| compound | space group | system | lab value | functional | result |
|---|---|---|---|---|---|
| brookite TiO₂ | - | -1.5% (001) biaxial strain | unstrained TiO2 (Pbca): volume = 10.72 Å³/atom (diffraction) | PET-OMat-S (machine-learned potential) | volume 11 Å³ per atom |
| Al₅ScN₆ | #155 | at the lattice parameters of GaAl₅N₆ | - | PBE | computed band gap 2.6 eV |
| Ge₂SSe | #166 | - | - | r2SCAN | volume 21 Å³ per atom |
| HfSi₂O₆ | #21 | - | - | mBJ | computed band gap 8.0 eV |